With DFT (r2SCAN), we obtain for Ba₂InOsO₆ (Fm3̄m) a volume per atom of 14.0 Å^3/atom.
Calculations on LaZrTa₃O₁₁ (C222₁) with DFT (r2SCAN) yield a volume per atom of 13.5 Å^3/atom.
With r2SCAN+U, we obtain for FeSiO₃ (C2/c) a volume per atom of 11.2 Å^3/atom. Experimentally, FeSiO3 (Pbca) has a volume of 10.94 Å³/atom (diffraction).
Calculations on KMgAs (P4/nmm) with DFT (r2SCAN) yield a volume per atom of 26.8 Å^3/atom.